Task: estimate the PBEsol result for AlPO4 in P21.
Answer: computed direct gap Eg,dir 5.571 eV

Q: What does optPBE-vdW give for Ba4Ta2O9 in P63/m (at 4 GPa)?
A: The computed direct gap Eg,dir is 4.139 eV.

Q: What does sX-LDA give for C23H11F5O2S2 in P-1?
A: The computed direct gap Eg,dir is 1.812 eV.

Task: estimate the HSE06+D3 result for orthorhombic SiS2 in Ibam (-4.5% biaxial strain in the (010) plane, other dimensions held).
Answer: computed direct gap Eg,dir 4.391 eV, median ħω of optical transitions 8.825 eV, energy relative to the unstrained structure 24.91 meV/atom and average of the two in-plane principal stresses (tension taken as positive) -3.537 GPa

Task: estimate the HSE06@PBE result for SnO2 in Fd-3m (+1.5% shear strain between [110] and [001]).
Answer: computed direct gap Eg,dir 3.606 eV
Measurements on unstrained SnO2 (P42/mnm) find a band gap of 3.5 eV (approximate).

Q: What does HSE12 give for Ti5Pt3Ni2Ge5 in C2?
A: The computed direct gap Eg,dir is 1.403 eV.

Task: estimate the SCAN+rVV10 result for Ag3PS4 in I-42m (-3% biaxial strain in the (001) plane).
Answer: computed direct gap Eg,dir 1.741 eV
As measured, unstrained Ag3PS4 (Pmn21) has a band gap of 2.43 eV (powder, diffuse reflectance).

Q: What does SG4 give for KBa2BiO5 in Immm (-0.5% biaxial strain in the (010) plane)?
A: The computed direct gap Eg,dir is 1.607 eV.

Task: estimate the r²SCAN0 result for AgGaS2 in P-4m2 (on the lattice of AgGaSe2).
Answer: computed direct gap Eg,dir 2.386 eV
When unstrained AgGaS2 (I-42d) is measured, the band gap is 2.7 eV (300 K, thermal gap).

Task: estimate the M06-SX result for CdHg3Te4 in Pmn21 (-2.25% biaxial strain in the (001) plane).
Answer: computed direct gap Eg,dir 0.450 eV

Q: What does DSH give for C8H6N2S6 in P21/c (at 1.5 GPa)?
A: The computed direct gap Eg,dir is 1.549 eV.

Task: estimate the LDA result for Cd3ZnS3Se in Amm2.
Answer: computed direct gap Eg,dir 0.589 eV

Task: estimate the HSE06 result for Mg5S2SeTe2 in C2/m.
Answer: computed direct gap Eg,dir 1.585 eV

Q: What does HSE06+D3(BJ) give for Hf3PtSe8 in P-3m1?
A: The computed direct gap Eg,dir is 1.710 eV.

Task: estimate the r²SCAN+rVV10 result for SrMgS2O8 in R-3.
Answer: computed direct gap Eg,dir 7.078 eV

Task: estimate the HSE06 result for Ca2TiO4 in P4122 (+1.5% uniaxial strain along [001]).
Answer: computed direct gap Eg,dir 4.918 eV, energy relative to the unstrained structure 0.313 meV/atom and σ (uniaxial, tension positive) 0.773 GPa

Q: What does HSE06 give for NaLi2Rh3S6 in R-3 (+1.6% uniaxial strain along [0001]) (remark: doubtful: the k-points may have missed a band edge, or a crossing of bands)?
A: The computed direct gap Eg,dir is 2.189 eV.

Task: estimate the B3LYP result for In7GaP2As6 in Pmm2 (-1% biaxial strain in the (001) plane).
Answer: computed direct gap Eg,dir 0.887 eV

Q: What does HSEsol give for Al4As3Sb in R3m (+2% uniaxial strain along [0001])?
A: The computed direct gap Eg,dir is 1.290 eV and the harmonic mean of the directional hole effective masses is 0.264 m0.

Task: estimate the B3PW91 result for CuGaTeS in Cc.
Answer: computed direct gap Eg,dir 1.916 eV

Task: estimate the PBEsol result for KBe2F5 in C2 (+1% uniaxial strain along [001], other dimensions held).
Answer: computed direct gap Eg,dir 7.293 eV

Task: estimate the LDA result for PbHfSiO5 in C2/c (+0.75% biaxial strain in the (100) plane).
Answer: computed direct gap Eg,dir 3.569 eV

Task: estimate the HSE06 result for HfSn4Se10 in P-3m1.
Answer: computed direct gap Eg,dir 1.631 eV

Task: estimate the r²SCAN+D3(BJ) result for C6N6O3 in P21.
Answer: computed direct gap Eg,dir 3.051 eV